| compound | symmetry | case | theory | remark | result | expt. |
|---|---|---|---|---|---|---|
| tetragonal Ni$_2$Rh$_4$Sc$_2$BC | P4/mmm | SL with (m, n) = (2, 2) | r2SCAN meta-GGA | - | formation energy -0.6 eV per atom | - |
| rhombohedral Pt$_2$Nb$_3$Ta$_3$ | R-3 | SL with (m, n) = (2, 2) | TASK | - | density of states within about 0.4 eV of the Fermi level 0.926 states/eV per atom | - |
| CdZn2BiSb | P3m1 | 3 + 3 superlattice | DFT (PBEsol) | - | formation energy 0.1 eV per atom | - |
| tetragonal MoVTi$_8$ | P4/m | SL with (m, n) = (1, 1) | r2SCAN meta-GGA | - | density of states within about 0.4 eV of the Fermi level 1.656 states/eV per atom | - |
| HfZrNb2 | Cmm2 | - | r2SCAN meta-GGA | - | volume 20 Å³ per atom | - |
| rhombohedral Ni$_3$Co$_3$Ru$_2$Ta$_2$Ti$_2$ | R3m | SL with (m, n) = (2, 2) | r²SCAN+rVV10 | doubtful: it includes the strain energy of another functional's geometry | formation energy -0.2 eV per atom | - |
| trigonal Zn$_2$MgCaO$_2$S$_2$ | P3m1 | SL with (m, n) = (1, 1) | DFT (PBEsol) | - | volume 16 Å³ per atom | - |
| monoclinic Co$_2$WRu | P2/m | SL with (m, n) = (4, 4) | PET-OMat-S (machine-learned potential) | - | formation energy 0.1 eV per atom | - |
| BaAuSn | Pnma | - | DFT-LDA | - | density of states within about 0.4 eV of the Fermi level 0.603 states/eV per atom | - |
| monoclinic Mn$_2$WCrO$_8$ | C2/m | SL with (m, n) = (2, 2) | r2SCAN meta-GGA | - | magnetic moment 0.8 μB per atom | - |
| tetragonal WMoBa$_2$O$_8$ | I-4 | SL with (m, n) = (1, 1) | DFT (PBEsol) | doubtful | electron effective mass 1.88 electron masses | - |
| orthorhombic CdScCsS$_3$ | Cmcm | - | HSE06 hybrid DFT | - | calculated band gap 3.2 eV | - |
| monoclinic Sr$_2$BaTeS$_2$ | Cc | - | DFT (PBEsol) | - | hole mass (harmonic mean over directions) 0.481 m_e | - |
| rock-salt zirconium(IV) carbide | - | - | HSE06 hybrid DFT | - | volume 13 Å³ per atom | volume 12.98 Å³/atom (298 K, diffraction) |
| Sn3SSeTe | Imm2 | - | PET-OMat-S (machine-learned potential) | - | formation energy -0.4 eV per atom | - |
| tetragonal AuSrP | I-4m2 | - | HSE06 hybrid DFT | - | calculated band gap 0.0 eV | - |
| tetragonal ZrCo$_2$Si$_2$ | I4/mmm | - | DFT (PBEsol) | - | calculated band gap 0.0 eV | - |
| CrHfCN | I-4m2 | 1 + 1 superlattice | SevenNet-l3i5 (machine-learned potential) | - | formation energy -0.7 eV per atom | - |
| orthorhombic Ir$_2$YLaAs$_2$ | Pmm2 | SL with (m, n) = (2, 2) | PET-MAD-S 1.6 (machine-learned potential) | - | volume 21 Å³ per atom | - |
| In2Ga2AsPSb2 | P2 | 2 + 2 superlattice | r2SCAN meta-GGA | - | extinction coefficient at 589 nm 0.971; refractive index at 193 nm 1.019 | - |
| monoclinic Mg$_4$Cd$_2$S$_2$Te$_3$Se | Cm | - | HSE06 hybrid DFT | - | volume 29 Å³ per atom | - |
| tetragonal Al$_2$Co$_2$Ir$_2$FeHf | P-4m2 | - | r²SCAN-L | - | magnetic moment 0.7 μB per atom | - |
| cubic RuFeK$_2$O$_6$ | Fm-3m | SL with (m, n) = (1, 1) | DFT (PBEsol) | doubtful | density of states within about 0.4 eV of the Fermi level 0.491 states/eV per atom; spin polarisation near the Fermi level 6.03 %; largest spin moment on one atom 2.875 μB | - |
| Sc4As2BiSb | R-3m | 1 + 1 superlattice | vdW-DF3-opt2 | - | calculated band gap 0.0 eV | - |
| tetragonal Cu$_2$HgSbS$_4$ | I-42m | - | MS2 | doubtful: it includes the strain energy of another functional's geometry | formation energy -0.1 eV per atom | - |
| monoclinic HfTi$_2$CrC$_2$N$_2$ | Cm | SL with (m, n) = (2, 2) | DFT (PBEsol) | - | formation energy -1.1 eV per atom | - |
| orthorhombic Ge$_2$AsP | Aem2 | SL with (m, n) = (4, 4) | DFT (PBEsol) | - | density of states within about 0.4 eV of the Fermi level 0.260 states/eV per atom | - |
| monoclinic NiPdFe$_3$Mn | Pm | - | DFT (PBEsol) | doubtful | lattice constant a 4.438 Å; lattice constant b 2.531 Å; lattice constant c 6.190 Å; density 9.259 g/cm³; mean distance to the nearest neighbour 2.473 Å; β of the conventional cell 91.30 ° | - |
| tetragonal Zn$_6$PtNi | P4/mmm | SL with (m, n) = (1, 1) | PET-OMat-S (machine-learned potential) | - | volume 14 Å³ per atom | - |
| tetragonal TiTaSi | P4/nbm | SL with (m, n) = (2, 2) | rMS-RPBEl | - | density of states within about 0.4 eV of the Fermi level 0.572 states/eV per atom | - |
| orthorhombic Ag$_2$SiTeSe$_2$ | Cmc2$_1$ | - | SevenNet-0+D3(BJ) (machine-learned potential) | doubtful: it relaxed to a cell whose proportions differ from the given one's by over 8% | bulk modulus 40 GPa | - |
| B19 AuTi martensite | - | - | SevenNet-l3i5 (machine-learned potential) | - | shear modulus (Hill average) 17.93 GPa; Young's modulus (Hill average) 51.55 GPa; Poisson's ratio (Hill average) 0.438; longitudinal speed of sound in a polycrystal 3.692 km/s; transverse speed of sound in a polycrystal 1.229 km/s; elastic Debye temperature 161.5 K | - |